Calculated properties

Formula; Space group; System; experiment; Functional; Remark; Result
Cu2O; Pn-3m, No. 224; -; volume 12.97 Å³/atom (diffraction); GGA-PBE; -; average volume per atom 13 Å3/atom
Co4AgCu3; I4/mmm, No. 139; +1.6% [001] uniaxial strain; -; SevenNet-l3i5 (machine-learned potential); -; average volume per atom 12 Å3/atom
BiSbTe3; Cm, No. 8; -; -; r²SCAN+rVV10; -; calculated Eg 0.2 eV
argutite (GeO2); -; -1% [100] uniaxial strain; unstrained GeO2 (P42/mnm): volume 9.20 Å³/atom (diffraction); GGA-PBEsol; -; average volume per atom 9 Å3/atom
MgZnSeTe; Pmm2, No. 25; +1.5% biaxial strain parallel to (001), zero out-of-plane strain; -; PBEsol+U; -; "strain energy per atom 3.572 meV per atom; average of the two in-plane principal stresses (tension taken as positive) 1.458 GPa"
AuAg2Sn; Amm2, No. 38; -; -; GGA-PBEsol; -; DOS within ~0.2 eV of EF 0.286 states/eV per atom
Ga3AlO6; Cm, No. 8; [100], [010] shear strain component = +1.5%; -; GGA-PBE; -; "mean nearest-neighbour (NN) spacing 1.878 angstrom; shortest Al–neighbor distance in the first coordination shell 1.888 angstrom; longest center-to-vertex distance in the Al coordination polyhedron 2.052 angstrom"
Sc2AlN3; Immm, No. 71; +1% biaxial strain parallel to (001), zero out-of-plane strain; -; PW91; -; calculated Eg 0.6 eV
WReSe2Te2; P3m1, No. 156; -; -; optB88-vdW; doubtful: it includes the strain energy of another functional's geometry; heat of formation 0.0 eV atom⁻¹
GeSiN2O; Cc; at 4 GPa; -; GGA-PBE; -; "a-axis length 9.110 angstrom; b 5.594 angstrom; cell length c 4.985 angstrom; density ρ 3.784 g/cm3; mean nearest-neighbour (NN) spacing 1.709 angstrom; shortest Si–neighbor distance in the first coordination shell 1.644 angstrom"
tetragonal SrC2; -; -; -; MACE-MPA-0 (machine-learned potential); -; "G_Hill 18.97 GPa; VRH-averaged elastic modulus E 51.71 GPa; C11 102.2 GPa; C12 51.83 GPa; C13 12.90 GPa; C33 218.1 GPa"
HfZrTi2O8; P-4m2; -0.8% biaxial strain in the (110) plane; -; GGA-PBEsol; -; calculated Eg 2.2 eV
CoPd; R-3m, No. 166; uniaxial strain ∥ [0001]: -1.5%, transverse dimensions constant; unstrained CoPd (Fm-3m): saturation moment per atom 1.16 μB (extrapolated to 0 K and infinite field, magnetic induction); GGA-PBEsol; -; total magnetic moment per atom 1.1 μ_B/atom
Pb2NBr; -; nanosheet; -; GGA-PBEsol; -; CBM depth below vacuum 4.8 eV
VCoSi; F-43m, No. 216; -; VCoSi (Pnma): volume 12.23 Å³/atom (293 K, diffraction); WC; -; average volume per atom 13 Å3/atom
Cr3GaP; Pm-3m, No. 221; -; -; PW91; -; total magnetic moment per atom 1.2 μ_B/atom
CoPt2NiSi4; Pm; at 1.5 GPa; -; r²SCAN; -; DOS within ~0.2 eV of EF 0.274 states/eV per atom
Gd3CdAlS7; P63; -; -; PBE+U; -; average volume per atom 22 Å3/atom
Zn3SSe2; I-4m2, No. 119; -; -; r²SCAN; -; heat of formation -0.9 eV atom⁻¹
VPt2Se4Te2; C2/m, No. 12; -; -; PBE+D3(BJ); -; "shortest Se–neighbor distance in the first coordination shell 2.515 angstrom; longest center-to-vertex distance in the Se coordination polyhedron 2.570 angstrom"
wurtzite AlN; P63mc; -1.6% biaxial strain in the (10-10) plane; unstrained AlN (P63mc): volume 10.43 Å³/atom (diffraction); r²SCAN+D3(BJ); -; average volume per atom 10 Å3/atom
YScInN3; P3m1, No. 156; (11-20) biaxial strain, ε = -2.4%; -; B3LYP; -; calculated Eg 2.7 eV
Cd6SSe5; P3m1, No. 156; [0001], [11-20] shear strain component = +1.12%; -; GGA-PBE; -; calculated smallest direct gap 0.556 eV
MoReS4; P-3m1; -; -; r²SCAN; -; DOS within ~0.4 eV of EF 0.434 states/eV per atom
GaAl5N3P3; Cm, No. 8; (001) biaxial strain, ε = +0.5%; -; PBE0@PBE; -; calculated smallest direct gap 1.747 eV
CoNi3Ge2Si2; Pm, No. 6; -; -; LDA; doubtful: it includes the strain energy of another functional's geometry; heat of formation -0.5 eV atom⁻¹
Ag2TaNbO6; Fm-3m, No. 225; -; -; GGA-PBEsol; doubtful; CBM effective mass 0.33 m_0
NiCuAl2; P4/mmm, No. 123; (001) biaxial strain, ε = +1.5%; -; GGA-PBE; -; "DOS within ~0.2 eV of EF 0.257 states/eV per atom; Fermi-surface average of vF 8.651 10⁵ m/s; strain energy per atom 2.512 meV per atom; average of the two in-plane principal stresses (tension taken as positive) 2.009 GPa"
MoTe2; -; nanosheet, uniaxially strained in-plane by -1.6%, normal to a shortest lattice vector; -; LDA; doubtful; CBM effective mass 0.59 m_0
Cd2HgZn3Te6; P3m1, No. 156; ordering with P3m1 symmetry, 10% of pairs unlike; -; Stillinger-Weber (force field); -; average volume per atom 31 Å3/atom
Ru4HfTaSi4; P4/mmm, No. 123; -; -; r²SCAN; -; "density ρ 9.659 g/cm3; mean nearest-neighbour (NN) spacing 2.459 angstrom; a-axis length 4.033 angstrom; cell length c 9.258 angstrom; average nearest-neighbor distance at the 18-coordinate Ta site 3.106 angstrom"
L12 FeNi3; -; -; volume 11.14 Å³/atom (diffraction); SevenNet-0 (machine-learned potential); -; average volume per atom 11 Å3/atom